According to r2SCAN+rVV10, MgAl<sub>2</sub>SnS<sub>5</sub> (P-3m1) has a modulus of rigidity of 19 GPa and a Young's modulus of 49 GPa.
At the Boltzmann equation in the hybrid HSE06 level, tetragonal PbTiO<sub>3</sub> (P4mm) (temperature: 300) shows a HSE06-BTE ⟨κ<sub>l</sub>⟩ at 300 K of 5.57 W m-1 K-1, a phonon thermal conductivity κ<sub>ph</sub> in the direction where it is lowest, from the Boltzmann equation with HSE06 at 300 K of 3.37 W m-1 K-1, a ratio of κ<sub>L</sub> along the most conductive direction to that along the least conductive at 300 K (Boltzmann transport, HSE06) of 1.98, an average phonon broadening relative to mode frequency at 300 K from the BTE with the HSE06 hybrid functional of 3.60 % and a κ<sub>C</sub>/(κ<sub>P</sub> + κ<sub>C</sub>) at 300 K (phonon BTE, HSE06) of 6.00 %. Experiment gives it a thermal conductivity of 5.03 W/(m K) (300 K).
According to G0W0@r2SCAN, with spin-orbit coupling where it matters, at 300 K, ZrSnSi2Se6 (P-31c) (start: r²SCAN, carriers: holes) has a m*<sub>DOS</sub> (holes, G0W0) of 5.26 m_0.
According to r²SCAN, the (102) facet of Cu<sub>2</sub>GaBS<sub>4</sub> (I-4) has a surface energy per unit area of 0.5 J/m2.
According to HSE, Tl<sub>8</sub>YBi<sub>7</sub>O<sub>16</sub> (P2) has a computed electronic band gap of 2.2 eV.
According to r2SCAN+D4, the (11-23) facet of Hg<sub>5</sub>Bi<sub>2</sub> (R-3m) has a work function Φ of 4.1 eV.
At the derived from AMSET without the carriers' screening of phonons (r2SCAN's bands fitted to HSE06's, with spin-orbit coupling), and from the phonons' Boltzmann equation (r2SCAN+rVV10) level, MgZnAsBr (P-3m1) (temperature: 300) shows an n-type zT_max at 900 K with κ<sub>lat</sub> extrapolated from 300 K of 1.27.
According to GGA-PBEsol, the (331) facet of Ti<sub>2</sub>RuRh (Fm-3m) has a surface energy per unit area of 2.4 J/m2.
According to r2SCAN+rVV10, the (10-17) facet of Ba<sub>6</sub>Y<sub>2</sub>CoTa<sub>3</sub>O<sub>18</sub> (R-3) (spin-unpolarized) has a surface energy per unit area of 1.3 J/m2.
At the r²SCAN level, MgCo<sub>2</sub>Ti<sub>9</sub>I<sub>6</sub> (Pmm2) shows a volume of 27 Å3/atom.
At the HSE level, Zr<sub>2</sub>TiN<sub>4</sub> (Pnma) shows a computed smallest valence-to-conduction band separation at the same k-point of 1.93 eV, a computed band gap including spin-orbit coupling of 1.89 eV, a density of 5.92 g/cm3 and a signed distance to the hull of all other phases (positive above) of 57 meV per atom.
At the r2SCAN, quasi-harmonic to first order level, AlWO<sub>4</sub> (C2/m) shows an average linear CTE at 300 K (r2SCAN) of 3.9 ppm/°C, a linear thermal expansivity α averaged from 300 K to 1000 K using the r2SCAN meta-GGA of 5.4 ppm/°C, a r2SCAN-calculated mean Grüneisen constant at 300 K of 1.06 and a r2SCAN thermal pressure coefficient at 300 K of 3.02 MPa/K.